Computed values

CoCu [P3m1], +1% biaxial strain in the (0001) plane
functional: MEAM (force field)
E(ε) − E(0): 2.110 meV atom⁻¹
mean biaxial stress (tension positive): 2.856 GPa

zinc-blende aluminium phosphide [F-43m], +1.5% uniaxial strain along [001], other dimensions held
functional: BLYP+D3(BJ)
E(ε) − E(0): 1.849 meV atom⁻¹
uniaxial stress σ (positive in tension): 1.898 GPa

gallium(III) phosphide [R-3m]
functional: GW (G0W0 from PBEsol)
computed direct gap Eg,dir: 1.735 eV
lab value: GaP (F-43m): smallest direct gap 2.88 eV (0 K, optical absorption)

InGaZnO4 [R3m], -0.75% biaxial strain in the (0001) plane
functional: DFT-PBE
conduction-band effective mass: 0.18 m_e
lab value: unstrained InGaZnO4 (amorphous): electron mass 0.34 m_e

Pb2ZrHfO6 [R3m]
functional: SevenNet-l3i5 (machine-learned potential)
bulk modulus K: 119 GPa

HfZr2CN2 [C2], +3.6% uniaxial strain along [010]
functional: DFT-PBE
DOS near EF (about ±0.4 eV): 0.277 states/eV per atom
E(ε) − E(0): 17.64 meV atom⁻¹
uniaxial stress σ (positive in tension): 12.64 GPa

Al2BN3, ultrathin sheet
functional: DFT (r2SCAN)
electron affinity (EA): 1.76 eV

BaMoS4 [I4_1/a]
functional: HSE06@PBE
computed E_gap: 2.04 eV

Sc5Al2N7 [R-3m]
functional: DFT-PBE
conduction-band effective mass: 0.30 m_e

Li2CdSiSe4 [I-4]
functional: PBE+D4
remark: without LO-TO splitting
highest optical phonon frequency at Γ: 408 1/cm

PrMnO2S [P4/mmm]
functional: PET-OMat-S (machine-learned potential)
remark: without LO-TO splitting
highest optical phonon frequency at Γ: 491 1/cm

Cu3Au-type Ni3Mn, +1% biaxial strain in the (111) plane
functional: DFT-PBE
DOS near EF (about ±0.2 eV): 1.031 states/eV per atom
spin polarization near the Fermi level: 8.79 %
largest on-site spin moment: 3.070 μ_B
lab value: unstrained Ni3Mn (Pm-3m): ordered moment 3.2 μB (for Mn, ordered alloy)

YHg [Pm-3m], on the lattice of CaHg
functional: DFT (r2SCAN)
elastic stiffness coefficient c44: 35.14 GPa
Poisson's ratio (Voigt–Reuss–Hill average): 0.296
isotropic aggregate VP: 3.292 km s⁻¹
polycrystalline transverse sound velocity: 1.773 km s⁻¹
ΘD (elastic): 197.6 K

Bi2GaSbTe6, ultrathin sheet
functional: DFT-PBE
ionization potential: 5.08 eV

LuCoGa5 [P4/mmm], -2% uniaxial strain along [001]
functional: SevenNet-l3i5 (machine-learned potential)
cell volume per atom: 16.9 A^3/atom

Ga2O3 [R-3], +1.2% uniaxial strain along [0001]
functional: SevenNet-0 (machine-learned potential)
E(ε) − E(0): 0.945 meV atom⁻¹
uniaxial stress σ (positive in tension): 2.387 GPa

TaNbN2 [P3m1], at 10 GPa
functional: revTPSS
DOS near EF (about ±0.4 eV): 0.287 states/eV per atom

Cd4HgS5 [P3m1]
functional: PET-OMAD-S (machine-learned potential)
G_VRH: 15.87 GPa
E_Hill: 43.75 GPa
elastic stiffness coefficient c11: 82.03 GPa
elastic stiffness coefficient c12: 52.53 GPa
elastic stiffness coefficient c13: 44.07 GPa
elastic stiffness coefficient c33: 93.82 GPa

ZnIn2 [I4/mcm]
functional: DFT-PBE
cell volume per atom: 23.0 A^3/atom

perovskite magnesium metagermanate, -1.5% uniaxial strain along [001]
functional: mBJ
computed direct gap Eg,dir: 4.771 eV
lab value: unstrained MgGeO3 (Pbca): optical gap 5.68 eV (polycrystal, 295 K, diffuse reflectance)

zirconium germanate [Cmmm], at 1.5 GPa
functional: HSE06@PBE
computed direct gap Eg,dir: 3.262 eV

WSTe [P-6m2]
functional: PBE+D3(BJ)
cell volume per atom: 20.5 A^3/atom

WMoS4 [P-6m2]
functional: HSE03
computed direct gap Eg,dir: 1.900 eV
lab value: Mo0.5W0.5S2 (alloy, P63/mmc): smallest direct gap 1.86 eV (300 K, A exciton transition energy, exciton binding not added)

AlVTe4 [I-4]
functional: PET-OMat-S (machine-learned potential)
bulk modulus K: 14 GPa